Calculated properties

## AgPdS$_4$ (P2/c)
r2SCAN meta-GGA results
formation energy: -0.13 eV per atom

## RbTlZn2Cl6 (C2/c)
r²SCAN+rVV10 results
formation energy: -1.59 eV per atom

## Ba$_2$AgWO$_6$ (C2/m)
r2SCAN meta-GGA results
formation energy: -2.36 eV per atom

## VO$_2$ (C2/c)
r²SCAN+U results
formation energy: -2.40 eV per atom
experiment: VO2 (P21/c): formation enthalpy = -713.8 kJ/mol (298 K, Kubaschewski thermochemical tables)

## RaBe3O4 (P-62c)
r2SCAN meta-GGA results
formation energy: -2.85 eV per atom

## MgPt$_2$Sn$_2$ (Pmmn)
r2SCAN meta-GGA results
formation energy: -0.63 eV per atom

## Ni$_{12}$Cu$_2$Si$_7$ (P$\bar{6}$)
r2SCAN meta-GGA results
formation energy: -0.44 eV per atom

## hexagonal Fe$_7$C$_3$
r2SCAN meta-GGA results
formation energy: 0.20 eV per atom

## Au2SnTe3 (P-3m1)
r²SCAN+rVV10 results
formation energy: -0.10 eV per atom

## Y$_3$Zn$_3$Ga$_8$ (Immm)
r2SCAN meta-GGA results
formation energy: -0.49 eV per atom

## TlCaBiO$_4$ (Imma)
r2SCAN meta-GGA results
formation energy: -1.58 eV per atom

## RhAgIn2 (P4/mmm)
r2SCAN meta-GGA results
formation energy: -0.22 eV per atom

## NiCo$_2$Mn$_3$(PO$_4$)$_6$ (P1)
r²SCAN+U results
formation energy: -2.10 eV per atom

## TiSb$_2$ (C2/m)
r2SCAN meta-GGA results
formation energy: -0.35 eV per atom

## Co5RhAl6 (Cmmm)
r2SCAN meta-GGA results
formation energy: -0.63 eV per atom

## FeIn$_2$Se$_4$ (I$\bar{4}$)
r²SCAN+rVV10 results
formation energy: -0.57 eV per atom

## YPd$_9$Au$_2$ (P4/mmm)
r2SCAN meta-GGA results
formation energy: -0.33 eV per atom

## SrP$_7$ (P2$_1$/c)
r2SCAN meta-GGA results
formation energy: -0.42 eV per atom

## Ti$_3$AlO (Cmcm)
r2SCAN meta-GGA results
formation energy: -1.39 eV per atom

## Rh$_2$InSi (P4/mmm)
r2SCAN meta-GGA results
formation energy: -0.66 eV per atom

## RbAuSe2 (Cmcm)
r²SCAN+rVV10 results
formation energy: -0.61 eV per atom

## ordered Rb$_{0.25}$K$_{0.75}$O$_2$ (I4/mmm)
r2SCAN meta-GGA results
formation energy: -0.91 eV per atom

## TiCoNi (P-3m1)
r2SCAN meta-GGA results
formation energy: -0.25 eV per atom

## Mg$_2$VCo$_5$B$_2$ (P4/mbm)
r2SCAN meta-GGA results
formation energy: -0.14 eV per atom